Task: estimate the DFT (r2SCAN) result for CaEuSi2O6 [Fm-3m].
Answer: bulk modulus B 213 GPa

Q: What does DFT (r2SCAN) give for hexagonal Re3N [P-6m2] (spin-paired calculation)?
A: The cell volume per atom is 12.2 Å³ per atom.

Task: estimate the hybrid DFT (HSE06) result for 1T-ZrSe2.
Answer: theoretical smallest direct gap 1.80 eV
Measurements on it find a smallest direct gap of 1.61 eV.

Q: What does DFT (r2SCAN) give for orthorhombic PtCuLa4Ba2O10 [Cmmm]?
A: The density ρ is 7.43 g/cm3, the ΔE vs. competing phases is -4 meV atom⁻¹ and the cohesive energy is 6.10 eV/atom.

Task: estimate the DFT (r2SCAN) result for CaIrZn2 [Cmcm].
Answer: theoretical band gap Eg 0.00 eV

Task: estimate the DFT-PBE result for hexagonal In4Rh2Lu3 [P-6].
Answer: E_f -0.63 eV/atom

Q: What does r2SCAN+U give for monoclinic Co2BaO4 [C2]?
A: The cell volume per atom is 15.8 Å³ per atom.

Task: estimate the r2SCAN+U result for tetragonal Cr5Cs9O12Cl12 [I4/m] (remark: the magnetic order is undecided).
Answer: magnetic moment per atom 0.08 Bohr magnetons per atom

Q: What does DFT-PBE give for trigonal Y2CI2 [P-3m1]?
A: The cell volume per atom is 30.5 Å³ per atom.

Q: What does r2SCAN+U give for K2CoO3 [Cmme]?
A: The largest atom-resolved magnetic moment is 2.85 Bohr magnetons, the magnetisation μ0M is 0.00 T and the ferromagnetic stabilization energy relative to the lowest competing magnetic order is -333 meV per magnetic atom.

Task: estimate the hybrid DFT (HSE06) result for tetragonal LiKF2 [I-42d].
Answer: theoretical smallest direct gap 8.74 eV

Q: What does DFT (r2SCAN) give for tetragonal VAl2O4 [P4122]?
A: The density ρ is 4.22 g/cm3, the ΔE vs. competing phases is 35 meV atom⁻¹ and the cohesive energy is 6.31 eV/atom.

Task: estimate the DFT (r2SCAN) result for tetragonal AlWTi2 [I4/mmm].
Answer: magnetic moment per atom 0.00 Bohr magnetons per atom

Task: estimate the DFT-PBE result for orthorhombic Ni3B4 [Immm].
Answer: magnetic moment per atom 0.00 Bohr magnetons per atom

Q: What does DFT (r2SCAN) give for cubic AlAgLi2 [F-43m]?
A: The density ρ is 4.00 g/cm3, the ΔE vs. competing phases is -11 meV atom⁻¹, the cohesive energy is 2.63 eV/atom and the density of states at the Fermi energy is 0.31 per eV per atom.

Q: What does hybrid DFT (HSE06) give for monoclinic Cd2Hg3O4 [C2/m]?
A: The theoretical band gap Eg is 1.76 eV.

Task: estimate the DFT (r2SCAN) result for tetragonal VLiN [P4/nmm].
Answer: magnetic moment per atom 0.00 Bohr magnetons per atom

Task: estimate the DFT (r2SCAN) result for TlPaF6 [P2/m].
Answer: cell volume per atom 17.0 Å³ per atom

Task: estimate the DFT-PBE result for orthorhombic CrMgO4 [Cmcm].
Answer: cell volume per atom 12.7 Å³ per atom
As measured, it has a volume of 11.78 Å³/atom (diffraction).

Task: estimate the DFT-PBE result for cubic CrSeBr [F-43m].
Answer: magnetic moment per atom 0.00 Bohr magnetons per atom

Task: estimate the DFT (r2SCAN) result for triclinic WLiS2 [P-1].
Answer: cell volume per atom 15.4 Å³ per atom

Q: What does DFT (r2SCAN) give for cubic Al3ScP4 [P-43m]?
A: The E_f is -0.79 eV/atom.

Q: What does DFT (r2SCAN) give for Cs2AgMnF6 [I4/mmm]?
A: The cell volume per atom is 17.4 Å³ per atom.

Q: What does DFT (r2SCAN) give for cubic AlMn3 [Fm-3m]?
A: The density ρ is 5.42 g/cm3, the cohesive energy is 3.48 eV/atom and the density of states at the Fermi energy is 0.70 per eV per atom.

Q: What does DFT-PBE give for orthorhombic Mn2CrC2 [Pnma]?
A: The magnetic moment per atom is 0.00 Bohr magnetons per atom.

Task: estimate the DFT (r2SCAN) result for ThIrSi [P63/mmc].
Answer: magnetic moment per atom 0.00 Bohr magnetons per atom

Q: What does r2SCAN+rVV10 give for rhombohedral PdCaF6 [R-3m]?
A: The magnetic moment per atom is 0.00 Bohr magnetons per atom.

Q: What does DFT (r2SCAN) give for Co5Pd [P-62m]?
A: The cell volume per atom is 11.5 Å³ per atom.

Task: estimate the hybrid DFT (HSE06) result for orthorhombic Cu2BaGeO4 [I222].
Answer: E_f -1.58 eV/atom

Q: What does DFT-PBE give for TlI [I41/a]?
A: The E_f is -0.62 eV/atom.
As measured, TlI (Cmcm) has a formation enthalpy of -123.8 kJ/mol (298 K).

Task: estimate the DFT (r2SCAN) result for rhombohedral OsCsF6 [R-3].
Answer: shear modulus G 7 GPa and Young's modulus E 17 GPa

Q: What does DFT-PBE give for hexagonal LaBr3 [P63/m]?
A: The cell volume per atom is 32.3 Å³ per atom.
Experiment gives LaBr3 (P63/m) a volume of 30.98 Å³/atom (diffraction).